Mo2VSe6 [C2/m]
functional: TASK
density of states within about 0.2 eV of the Fermi level: 0.389 states/eV per atom
spin polarisation near the Fermi level: 47.45 %
largest spin moment on one atom: 1.329 μB

molybdenum sesquisulfide (Mo$_{2}$S$_{3}$) [P2$_{1}$/m]
functional: GFN1-xTB (tight binding)
remark: doubtful: it relaxed to a cell whose proportions differ from the given one's by over 8%
density of states within about 0.2 eV of the Fermi level: 0.278 states/eV per atom

Sr4MgS5 [I4/mmm]
functional: PBEsol
elastic constant C13: 21.28 GPa
elastic constant C33: 125.2 GPa
elastic constant C44: 27.14 GPa
Poisson's ratio (Hill average): 0.236
longitudinal speed of sound in a polycrystal: 5.366 km/s
transverse speed of sound in a polycrystal: 3.154 km/s

CO2 [Pbcn]
functional: r²SCAN+D3(BJ)
energy relative to the Pa-3 structure: 13.35 meV/atom

Cd5SeTe4 [I-4m2]
functional: LDA
hole mass (harmonic mean over directions): 0.104 m_e

Al$_{2}$NiRu$_{4}$Ti [R$\bar{3}$m]
functional: HSE06
calculated band gap: 0.00 eV

MnMg$_{6}$As$_{2}$ [P$\bar{6}$2m]
functional: TPSS
volume: 20.2 Å³/atom

ordered Mg$_{0.25}$Hg$_{0.75}$S$_{0.25}$Te$_{0.75}$ [Pmm2]
functional: PBEsol
formation energy: -0.36 eV/atom

mercurous sulfate (Hg$_{2}$SO$_{4}$) [P2/c]
functional: rev-vdW-DF2
volume: 17.0 Å³/atom
measured: volume 16.61 Å³/atom (diffraction)

ordered MnPt$_{5}$As$_{0.5}$P$_{0.5}$ [I4/mmm], FM spin arrangement
functional: r2SCAN
lattice constant a: 5.566 Å
lattice constant c: 13.99 Å
density: 16.61 g/cm³
mean distance to the nearest neighbour: 2.553 Å

Cd$_{7}$Se$_{6}$Te [R3m]
functional: PBEsol
formation energy: -0.53 eV/atom

FeAg8 [I4/mmm]
functional: PBEsol
net magnetic moment: 0.33 μB/atom